## MnBi2S4, sheet
hybrid DFT (HSE06) results
magnetic moment per atom: 0.71 Bohr magnetons per atom

## Fe3PtPdNi (space group Pmm2)
PET-OMat-S (machine-learned potential) results
bulk elastic modulus: 97 GPa

## SnC (space group Imm2)
r2SCAN+rVV10 results
DOS within ~0.2 eV of EF: 0.249 states/eV per atom

## Bi₂LiAgO₆ (space group R3)
MACE-MPA-0 (machine-learned potential) results
remark: without LO-TO splitting
highest-frequency Γ mode without LO–TO splitting: 476 1/cm

## MoSeTe, sheet
DFT (LDA) results
remark: doubtful
CBM depth below vacuum: 4.23 eV

## W₂SeTe₃ (space group P3m1)
HSE06@PBE results
calculated electronic band gap: 1.16 eV

## InGa2Al3P6 (space group Pm)
DFT (LDA) results
atomic volume: 20.8 Å³ per atom

## NbSeTe (space group P3m1), +1.5% biaxial strain in the (0001) plane
PBE+D3(BJ) results
elastic strain energy: 4.751 meV/atom
average in-plane stress (σxx + σyy)/2 (tensile > 0): 2.377 GPa

## ZnO (space group P4/nmm)
DFT (LDA) results
atomic volume: 12.7 Å³ per atom
measured: ZnO (P63mc): volume 11.80 Å³/atom (diffraction)

## BiV₃Sb (space group R-3m)
DFT (PBE) results
max. atomic spin moment ms: 0.000 Bohr magnetons

## rutile GeO₂ (space group P4₂/mnm), [001] axis strained uniaxially by +1%
DFT (PBEsol) results
conduction-band effective mass: 0.23 mₑ

## BaBeS4 (space group P21/c)
DFT (PBEsol) results
hole effective mass (harmonic mean over directions): 0.414 mₑ